DFT-PBEsol predicts that neutral V_O (site 8 of 10) in Ta₃SbO₁₀ (space group Pm) (28-atom simulation cell) has a mean radial shift ⟨Δr⟩ of the defect's first neighbours (negative if inward) of -0.026 Å and a largest host-atom relaxation distance of 0.616 Å. MACE-MPA-0 (machine-learned potential) predicts that Cs2Na2SiO4 (space group P-1) has a formation energy per atom of -2.1 eV atom⁻¹. DFT-PBE predicts that ordered Sc₀.₅In₀.₅N(1 1 0) surface (space group P4/mmm) (9.1 Å thick film) has a VBM depth below vacuum of 3.9 eV. DFT-PBEsol predicts that CdSnMg₂Se₄ (space group P4/mmm) has a lattice constant a of 4.004 Å and a c-axis lattice parameter of 11.27 Å. DFT-PBEsol predicts that the (100) surface of AgAuS (space group Cmcm) (4.5 Å film) has a γ_surf of 0.2 J/m^2. In the lab, bulk In2S3 (β, I41/amd) shows a smallest direct gap of 2.03 eV (300 K, optical). DFT-PBEsol predicts that corundum-type indium sulfide(0001) surface (8.8 Å thick film) has a computed minimum vertical band gap of 1.798 eV. DFT-r2SCAN predicts that NiTiSi₂(0 0 1) surface (space group Pmmn) (14.5 Å thick film) has a DOS near E_F (about ±0.2 eV) of 0.513 states/eV per atom. DFT-PBEsol predicts that Cu substituting for Mn in MnPtSb (space group P42/mmc) (12.5% Cu) has a DOS near E_F (about ±0.4 eV) of 0.491 states/eV per atom, an electron spin polarization in an energy window around E_F of -17.84 %, a total magnetic moment per cell of 30.59 μB and a largest on-site spin moment of 3.972 μB. DFT-PBEsol predicts that TiZrHf₂Sr₄O₁₂ (space group P4/m) (remark: doubtful) has a reciprocal of the direction-averaged inverse hole effective mass of 2.018 m_e. DFT-PBE gives Sc₄C₃N (space group Pm-3m) a formation energy per atom of -0.6 eV atom⁻¹. DFT-PBEsol gives Ga₄As₃Bi (space group Pmm2) a DOS near E_F (about ±0.4 eV) of 0.043 states/eV per atom. WC gives Au_Mg (site 2 of 2) in ordered Mg₀.₄Zn₀.₆O (space group Cm) (doped with 25% gold) (remark: doubtful) a total magnetic moment per cell of 0.305 μB and a largest on-site spin moment of 0.105 μB. DFT-PBEsol predicts that Zr_Nb in C11b niobium disilicide (1 in every 9 substituted) has a lattice constant a of 3.264 Å, a c-axis lattice parameter of 8.261 Å, an average nearest-neighbor distance at the 10-coordinate dopant site of 2.758 Å and a volume change per atom of 1.376 %. HSE06@PBE gives LaSi₂TaO₈(1 0 0) surface (space group I-4m2) (10.3 Å thick film) a VBM depth below vacuum of 8.2 eV. PET-MAD-S 1.6 (machine-learned potential) predicts that SnSi2CGe2 (space group Imm2) has an isotropic shear modulus μ (Hill approximation) of 52.19 GPa and an E_Hill of 132.1 GPa. RPBE gives a free-standing 2D crystal of NiCoBr₄ (space group P2/m) (2L) a magnetic moment of 0.8 μ_B/atom. DFT (LDA) predicts that Ga₃PO₇ (space group R3m) has a formation energy per atom of -2.4 eV atom⁻¹. SevenNet-l3i5 (machine-learned potential) predicts that RuNiAl2 (space group P4/mmm) has a mean atomic volume of 13 Å³/atom. DFT-PBE gives TiSi2O6 (space group C2/c) a mean atomic volume of 12 Å³/atom. PET-OMAD-S (machine-learned potential) gives neutral V_Si in MoGeSi (space group I4mm) (27-atom simulation cell, with respect to the elemental phases) a formation enthalpy of 1.8 eV. DFT-r2SCAN gives Ga₃Al₃P₂As₃Sb (space group Cm) a density of 4.218 g/cc, a mean nearest-neighbour distance of 2.422 Å, a lattice constant a of 14.90 Å, a cell length b of 4.003 Å, a c-axis lattice parameter of 9.580 Å and a conventional unit-cell parameter β of 105.8 deg. PET-OMat-S (machine-learned potential) gives Co₃SrBa₂O₆ (space group C2) a v_t (polycrystal) of 2.327 km/s and a Debye temperature (elastic) of 303.7 K. PBE+D3 predicts that germanium diselenide(0 1 0) surface (space group Fdd2) (15.5 Å thick film) has an electron affinity of 4.4 eV. revPBE gives SnSi₂Ge₃(11-20) surface (space group P3m1) (4.1 Å layer with hydrogen surface passivation) (remark: doubtful: it includes the strain energy of another functional's geometry) a surface energy referenced to the bulk and molecular H₂ of 0.123 J/m^2. DFT (LDA) predicts that scandium aluminate(11-20) surface (space group R3c) (10.1 Å thick film) has a VBM depth below vacuum of 6.9 eV. RPBE predicts that Si_P in rock-salt indium phosphide (1 in every 16 substituted) (remark: doubtful) has a DOS near E_F (about ±0.4 eV) of 0.480 states/eV per atom. DFT-PBE predicts that rock-salt hafnium nitride(1 1 0) surface (space group Fm-3m) (9.6 Å thick film) has a γ_surf of 2.6 J/m^2. DFT-PBEsol predicts that SnZrGeSi₃N₈ (space group R3m) (remark: doubtful) has a total (electronic + ionic) dielectric constant of 27. PBE+D3(BJ) predicts that Ga₂InAlS₆ (space group R3) has an effective mass of electrons of 0.11 m_e. DFT-PBE gives NiAs-type chromium antimonide(11-20) surface (6.0 Å thick film) a vacuum work function of 4.5 eV. DFT-PBE predicts that the (110) surface of HfTi3N4 (space group P4/mmm) (8.7 Å film) has a vacuum work function of 2.6 eV. As measured, bulk PbS (Fm-3m) has a band gap of 0.41 eV (powder, diffuse reflectance). DFT-PBEsol gives B1 lead sulfide(1 1 0) surface (16.7 Å thick film) a computed bandgap energy of 0.8 eV.